DFT results

According to rVV10, Zr3Ti3Te4 [Amm2] has a bulk modulus of 48 GPa.

At the PET-MAD-S 1.6 (machine-learned potential) level, Hf₄PtPd [P4/mmm] shows a bulk modulus of 128 GPa.

At the SevenNet-l3i5 (machine-learned potential) level, BeHgZn₂Te₄ [P-4m2] shows a bulk modulus of 43 GPa.

According to SOGGA, TiRu3C [Pm-3m] has a bulk modulus of 303 GPa.

At the GGA-PBEsol level, FePdAl₂ [P4/mmm] shows a bulk modulus of 184 GPa.

According to MACE-MPA-0 (machine-learned potential), ScInAl₂O₆ [P-3m1] has a bulk modulus of 187 GPa.

According to GGA-PBEsol, Zr3V2NbN6 [P3m1] has a bulk modulus of 292 GPa.

At the PET-MAD-S 1.6 (machine-learned potential) level, Ag2CuPSe4 [I-4] shows a bulk modulus of 55 GPa.

According to GGA-PBEsol, Ti2GaN [R3m] has a bulk modulus of 170 GPa. As measured, Ti2GaN (P63/mmc) has a bulk modulus of 189 GPa (powder, synchrotron XRD in a diamond anvil cell to 50 GPa).

According to PET-OMat-S (machine-learned potential), YLi₄Ag [F-43m] has a bulk modulus of 30 GPa.

According to GGA-PBEsol, BaSr₃Pd [Pm-3m] has a bulk modulus of 20 GPa.

At the GGA-PBEsol level, Y₂Zr₂ZnCd₃ [I4mm] shows a bulk modulus of 83 GPa.

At the MACE-MPA-0 (machine-learned potential) level, Ti6Rh2MnCo3 [I4mm] shows a bulk modulus of 167 GPa.

According to MACE-MPA-0+D3(BJ) (machine-learned potential), Bi₃SbSi₂O₁₀ [P1] (remark: doubtful: the cell is unstable against strain in DFT) has a bulk modulus of 73 GPa.

At the GGA-PBEsol level, Be₂GeTiP₄ [I-4] shows a bulk modulus of 85 GPa.

At the GGA-PBEsol level, half-Heusler ZrIrAs shows a bulk modulus of 173 GPa.